First-principles data

## SrCaAuSb [F-43m, cubic]
DFT-PBEsol results
conduction-band effective mass: 0.13 m_0

## W3VC2N2 [R-3m, rhombohedral]
DFT-PBEsol results
average DOS within approximately ±0.2 eV of the Fermi level: 0.595 states/eV per atom
GH: 139.7 GPa
Hill Young's modulus EH: 372.4 GPa
elastic stiffness c11: 550.4 GPa
elastic stiffness c12: 245.3 GPa
elastic stiffness c13: 315.6 GPa

## AlB2-type WB2 [P6/mmm, hexagonal]
HISS results
average DOS within approximately ±0.4 eV of the Fermi level: 0.344 states/eV per atom

## LaScAsTe [R3m, rhombohedral]
OFR2 results
V/N: 26 A^3/atom

## Hg2ZnCd3Se6 [P1, triclinic]
DFT-HSE06 results
computed E_gap: 1.0 eV

## RbKNaAs [P6_3mc, hexagonal]
rSCAN results
enthalpy of formation: -0.5 eV atom⁻¹

## BiCuSeO [P4/nmm, tetragonal]
DFT-HSE06 results
computed E_gap: 1.2 eV
experiment: optical gap 0.8 eV (at room temperature, by diffuse reflectance, on a powder)

## WNb5C6 [P-6m2, hexagonal]
DFT-PBEsol results
average DOS within approximately ±0.4 eV of the Fermi level: 0.680 states/eV per atom
GH: 129.0 GPa
Hill Young's modulus EH: 339.0 GPa
elastic stiffness c11: 510.8 GPa
elastic stiffness c12: 189.0 GPa
elastic stiffness c13: 153.2 GPa

## HfGe3Zr4N2 [Fmmm, orthorhombic]
MACE-MPA-0 (machine-learned potential) results
remark: doubtful: it relaxed to a cell whose proportions differ from the given one's by over 8%
bulk elastic modulus: 110 GPa

## Y2Pd2PBiO2 [P4mm]
mBEEF results
average DOS within approximately ±0.2 eV of the Fermi level: 0.704 states/eV per atom

## BaMgAl [I4/mmm, tetragonal], uniaxially strained by +2% along [110]
DFT-PBEsol results
remark: without LO-TO splitting
maximum zone-center phonon frequency (no LO-TO splitting): 291 1/cm

## InAu5Al [P4/mmm, tetragonal]
OFR2 results
average DOS within approximately ±0.2 eV of the Fermi level: 0.287 states/eV per atom

## Ca2In4S5O3 [Cm, monoclinic]
SevenNet-0+D3(BJ) (machine-learned potential) results
GH: 26.06 GPa
Hill Young's modulus EH: 69.97 GPa
highest zone-center phonon frequency of the computed cell: 461.6 1/cm
Voigt-Reuss-Hill Poisson ratio ν_VRH: 0.342
polycrystalline longitudinal sound velocity: 4.861 km/s
transverse sound velocity vt of the polycrystalline aggregate: 2.381 km/s

## CaRu2GeAs [I4mm, tetragonal]
optB88-vdW results
remark: without LO-TO splitting
maximum zone-center phonon frequency (no LO-TO splitting): 269 1/cm

## Ba3FeBi2O9 [P-3m1, trigonal], sheared by +2.25% between the [11-20] and [1-100] axes
DFT-HSE06 results
total magnetic moment per atom: 0.3 μB/atom

## BaIr3B2 [P6/mmm]
DFT-PBEsol results
unit-cell parameter a: 5.751 Å
c lattice constant: 2.929 Å
density: 14.56 g/cm³
⟨dNN⟩: 2.333 Å

## Cd2Mg3ZnSe6 [P1]
DFT-PBEsol results
density: 4.439 g/cm³
⟨dNN⟩: 2.523 Å
unit-cell parameter a: 7.260 Å
cell length b: 7.260 Å
c lattice constant: 7.264 Å
average nearest-neighbor distance at the 4-coordinate Se site: 2.570 Å

## SrCuAsF [P4/nmm, tetragonal]
vdW-DF2 results
bulk elastic modulus: 52 GPa

## SrAg3Al2 [P6/mmm, hexagonal]
SCAN+rVV10 results
computed E_gap: 0.0 eV

## TiSnS3Te [P3m1]
HSE06+D3(BJ) results
average DOS within approximately ±0.2 eV of the Fermi level: 0.377 states/eV per atom

## Hf2TiInC [P4/mmm, tetragonal]
DFT (LDA) results
enthalpy of formation: -0.6 eV atom⁻¹

## Cu10InSn [C2/m, monoclinic]
DFT-r2SCAN results
V/N: 13 A^3/atom

## CsMgAs [P4/nmm, tetragonal]
BEEF-vdW results
V/N: 33 A^3/atom

## ordered Mg0.5Hg0.5S [P-4m2, tetragonal], uniaxial [100] strain of -3%, laterally clamped
PET-OMAD-S (machine-learned potential) results
lowest optical phonon frequency at Γ (imaginary shown as negative): 44.97 1/cm

## SrAu4P2 [R-3m]
MS0 results
enthalpy of formation: -0.3 eV atom⁻¹

## Ba2Ag2SeTeF2 [P4mm, tetragonal], +3% biaxial strain in (100), no Poisson relaxation
PET-MAD-S 1.6 (machine-learned potential) results
remark: without LO-TO splitting
maximum zone-center phonon frequency (no LO-TO splitting): 241 1/cm

## NiB [Cmcm, orthorhombic]
LDA (VWN) results
average DOS within approximately ±0.2 eV of the Fermi level: 0.289 states/eV per atom
Fermi-surface average of vF: 4.435 10⁵ m/s

## Co2AlGe2 [P-3m1], -2% biaxial strain in the (0001) plane
DFT-HSE06 results
average DOS within approximately ±0.2 eV of the Fermi level: 0.236 states/eV per atom
E(ε) − E(0): 8.225 meV/atom
mean in-plane stress σ∥ (positive = tensile): -5.401 GPa

## ZnSiN2 [R3m, rhombohedral], -1.5% biaxial strain in (10-10), no Poisson relaxation
r2SCAN+D3(BJ) results
computed E_gap: 1.3 eV

## LiYTe2 [P-3m1, trigonal]
DFT-PBEsol results
conduction-band effective mass: 0.41 m_0

## MgMnCo2 [P4/mmm]
DFT-r2SCAN results
computed E_gap: 0.0 eV

## Cs2AgAuTe2 [P-6m2, hexagonal]
DFT-PBEsol results
enthalpy of formation: -0.6 eV atom⁻¹